Calculations on AsCd (Pbca, #61) (+1.6% biaxial strain in the (001) plane) with PBEsol yield an energy relative to the unstrained structure of 3.392 meV/atom and a mean biaxial stress (tension positive) of 1.577 GPa. Calculations on a sheet of InCl3 with LDA yield an average electron effective mass of 0.71 m_e. Experimentally, S2Ta (Fmm2) has a volume of 35.06 Å³/atom (diffraction). Calculations on 3R-S<sub>2</sub>Ta with LDA yield a mean atomic volume of 18.1 Å³ per atom. With LDA, we obtain for K4ZnP2 (C2221) (+4.5% biaxial strain in the (001) plane) an energy relative to the unstrained structure of 15.61 meV/atom and a mean biaxial stress (tension positive) of 1.759 GPa. Calculations on Al3Nb3C4 (P-3m1) (at 5 GPa) with PBEsol yield a density of states within about 0.2 eV of the Fermi energy of 0.650 states/eV per atom. Calculations on CaSr (P4/mmm, #123) with PBE yield a density of states within about 0.2 eV of the Fermi energy of 1.237 states/eV per atom and an avg. Fermi velocity v<sub>F</sub> of 2.796 10⁵ m/s. With PBE, we obtain for CoIr (P4/nmm, #129) (P4/nmm order with 50% unlike pairs) a mass density of 16.38 g/cm^3, a mean distance to the closest neighbouring atom of 2.569 Å, an a-axis length of 2.665 Å and a c-axis lattice parameter of 14.34 Å. With LDA, we obtain for H<sub>2</sub>NaO<sub>2</sub>Rb (Pm, #6) an average electron effective mass of 0.50 m_e.